Ga5Sb3Se3 [Pmm2, No. 25]
functional: B3PW91
calculated E_gap: 1.1 eV

PdS6Br2 [P-1], -0.5% uniaxial strain along [001]
functional: r2SCAN+rVV10
calculated E_gap: 1.2 eV

ordered SnS0.2Se0.6Te0.2 [I4mm, No. 107], at 0.5 GPa
functional: hybrid DFT (HSE06)
calculated E_gap: 0.2 eV

RbTaBr6 [R-3m, No. 166], on the lattice of RbTaCl6
functional: DFT (r2SCAN)
calculated E_gap: 1.6 eV

zinc-blende Si0.5Ge0.5 [F-43m, No. 216], +1% uniaxial strain along [001]
functional: PBE0
calculated E_gap: 1.7 eV
experiment: Si0.5Ge0.5 (alloy, amorphous): optical gap 1.45 eV (film, hydrogenated a-Si,Ge:H, about 50 at.% Ge, glow discharge, Tauc plot)

Cr3Si-type Mo3Pt
functional: r2SCAN+rVV10
calculated E_gap: 0.0 eV
experiment: band gap 0 eV (A15, a metal, no gap)

Cd2Zn4S5Te [P3]
functional: hybrid DFT (HSE06)
calculated E_gap: 2.7 eV

HgCr2O4 [I41/amd, No. 141], -2% biaxial strain in the (100) plane
functional: hybrid DFT (HSE06)
calculated E_gap: 2.7 eV

ordered NiZr0.5Ti0.5 [C2/m, No. 12], at 2.5 GPa
functional: v2-sregTM
calculated E_gap: 0.0 eV

BaCaZnSe3 [P1, No. 1], P1 order with 67% unlike pairs
functional: hybrid DFT (HSE06)
calculated E_gap: 2.7 eV

BeNa2GeS4 [I-4, No. 82]
functional: hybrid DFT (HSE06)
calculated E_gap: 4.2 eV

ZrSn3SSe7 [P3m1, No. 156]
functional: r2SCAN+D3(BJ)-ATM+SOC
calculated E_gap: 0.6 eV

SO2 [P42/mbc, No. 135]
functional: rev-vdW-DF2
calculated E_gap: 4.0 eV

Y2O3 [Pbca], on the lattice of In2O3
functional: GW (G₀W₀@PBE)
calculated E_gap: 6.1 eV
experiment: unstrained Y2O3 (bixbyite, Ia-3): band gap 5.5 eV

ordered Mg0.2Hg0.4Zn0.4Te [R3m, No. 160], R3m order with 29% unlike pairs
functional: DFT (r2SCAN)
calculated E_gap: 0.5 eV

ordered Ga0.875Al0.125N [Cm, No. 8]
functional: HSE06@PBE
calculated E_gap: 3.4 eV

In2Ga2SnO8 [C2/m]
functional: hybrid DFT (HSE06)
calculated E_gap: 3.2 eV

TlPbCl3 [Pnma, No. 62]
functional: r2SCAN0
calculated E_gap: 4.7 eV

Bi8Te3 [R-3m, No. 166], -0.5% biaxial strain in the (0001) plane
functional: hybrid DFT (HSE06)
calculated E_gap: 0.0 eV

BaSc2Al2O7 [P63/m, No. 176], at 4.5 GPa
functional: r2SCAN+rVV10
calculated E_gap: 5.3 eV

Li2HAsS4 [P1]
functional: hybrid DFT (HSE06)
calculated E_gap: 3.1 eV

CaYPTe [R3m, No. 160]
functional: HSE12
calculated E_gap: 1.3 eV

Zr2InN [P63/mmc, No. 194], -0.8% biaxial strain in the (0001) plane
functional: HISS
calculated E_gap: 0.0 eV

Rb2SCl4 [I4/mmm, No. 139]
functional: DFT (r2SCAN)
calculated E_gap: 2.6 eV